Simulation summary

[RPBE] NaZnAs (sodium zinc arsenide) in P4/nmm, no. 129: theoretical minimum direct band gap = 0.615 eV
[rev-vdW-DF2] MgSn₂ZnO₄ (magnesium tin zinc oxide) in P4mm, no. 99: theoretical minimum direct band gap = 1.554 eV
[DFT-r2SCAN] LiBiSn₂O₆ (lithium bismuth tin oxide) in R3, no. 146: theoretical minimum direct band gap = 3.231 eV
[HSE06@PBE] Cs₂Pb₂Cl₃Br₃ in Cm, no. 8: theoretical minimum direct band gap = 2.119 eV; vs measured: CsPbBr1.5Cl1.5 (alloy, Pnma): band gap = 2.6 eV (diffuse reflectance)
[DFT-PBEsol] Al5PAs4 in Cm, on the lattice of Ga5PAs4: theoretical minimum direct band gap = 1.780 eV
[HSE06@PBE] Al₆PAs₃Sb₂ in P3m1, no. 156, P = 2 GPa: theoretical minimum direct band gap = 1.097 eV
[r2SCAN+rVV10] zinc aluminate spinel in Fd3̄m, no. 227: theoretical minimum direct band gap = 4.897 eV
[TPSS] Ge₄SnS₃Te₂ in I4mm, no. 107 (remark: doubtful: the gap is so narrow that the bands may be crossed or inverted): theoretical minimum direct band gap = 0.360 eV
[rev-vdW-DF2] W₂Mo₂Se₅Te₃ in P3m1, no. 156: theoretical minimum direct band gap = 0.616 eV
[DFT (LDA)] MgSiO₃ (magnesium metasilicate) in C2/m, no. 12: theoretical minimum direct band gap = 4.995 eV; vs measured: MgSiO3 (enstatite, Pbca): band gap = 8.8 eV (300 K, normal-incidence specular reflectance)
[GW (G₀W₀@PBE)] BaSb₂O₆ (barium antimonate) in P3̄1m, no. 162, under biaxial strain of +2.4% in the (0001) plane: theoretical minimum direct band gap = 4.270 eV
[GW (G₀W₀@PBE)] GeSi3 in P-4m2, +2% biaxial strain in the (100) plane, other dimensions held: theoretical minimum direct band gap = 1.042 eV
[DFT-PBEsol] LaTiNO₂ in Pmma, no. 51: theoretical minimum direct band gap = 0.726 eV
[DFT (LDA)] Hf₂ZrTiS₈ (hafnium zirconium titanium sulfide) in P4̄2m, no. 111, P = 5 GPa: theoretical minimum direct band gap = 0.479 eV
[HSE06@PBE] SiO₂ (silicon dioxide) in P6₃22, no. 182: theoretical minimum direct band gap = 7.378 eV; vs measured: SiO2 (P42/mnm): optical gap = 8.75 eV (single crystal, 290 K, optical absorption threshold)
[GLLB-SC] Ga₂TeS in Ima2, no. 46: theoretical minimum direct band gap = 0.485 eV
[HSE06@PBE] elpasolite cesium lithium yttrium chloride, uniaxial [001] strain of -1.6%: theoretical minimum direct band gap = 6.533 eV; vs measured: unstrained Cs2LiYCl6 (Fm-3m): band gap = 7.5 eV (estimate from optical spectroscopy)
[DFT-PBE] alpha-stannous oxide, under biaxial strain of +1% in the (001) plane: theoretical minimum direct band gap = 1.874 eV; vs measured: unstrained SnO (P4/nmm): smallest direct gap = 2.27 eV
[DFT-PBEsol] WO3 in P4/nmm, -0.75% biaxial strain in the (001) plane: theoretical minimum direct band gap = 0.551 eV; vs measured: unstrained WO3 (P21/c): smallest direct gap = 3.5 eV (direct optical gap, photoelectrochemical)
[HSEsol] ScSbSe₂Te, nanosheet, biaxial in-plane strain ε = +0.5%: theoretical minimum direct band gap = 1.722 eV
[r2SCAN+rVV10] ruarsite (RuAsS) in P2₁/c, no. 14: theoretical minimum direct band gap = 1.366 eV
[DFT (LDA)] BaH₂ (barium hydride) in Fm3̄m, no. 225, using the SrH₂ cell parameters: theoretical minimum direct band gap = 0.687 eV
[HSE06@PBE] HfZr2GeO8 in P-4m2: theoretical minimum direct band gap = 2.265 eV
[LAK] GeSi₉ in Cm, no. 8, +2% strain along [010], no Poisson relaxation: theoretical minimum direct band gap = 1.551 eV
[GW (G₀W₀@PBE)] Al4Se3S in P3m1: theoretical minimum direct band gap = 3.371 eV
[DFT-HSE06] TiO₂ (titania) in P4₂/nmc, no. 137: theoretical minimum direct band gap = 4.096 eV; vs measured: TiO2 (anatase, I41/amd): smallest direct gap = 3.5 eV
[r2SCAN0] Sc₂InGaO₆ (scandium indium gallium oxide) in P3̄m1, no. 164, (0001) biaxial strain, ε∥ = +2%, ε⊥ = 0: theoretical minimum direct band gap = 4.473 eV
[GW (G₀W₀@LDA)] cubic HfO2 in Fm-3m, at 12 GPa: theoretical minimum direct band gap = 5.684 eV; vs measured: HfO2 (monoclinic, P21/c) at ambient pressure: smallest direct gap = 5.61 eV (powder, 300 K, diffuse reflectance)
[HSE06@PBE] ZnSe (zinc(II) selenide), under biaxial strain of -3% in the (001) plane: theoretical minimum direct band gap = 2.403 eV; vs measured: unstrained ZnSe (F-43m): band gap = 2.82 eV
[DFT-HSE06] SrPbZrTiO6 in P4mm, +3% uniaxial strain along [001]: theoretical minimum direct band gap = 3.937 eV
[LAK] LaBiAl₂O₆ (lanthanum bismuth aluminum oxide) in R32, no. 155: theoretical minimum direct band gap = 3.452 eV
[PBE0@PBE] SnSiO₄ in F4̄3m, no. 216: theoretical minimum direct band gap = 5.665 eV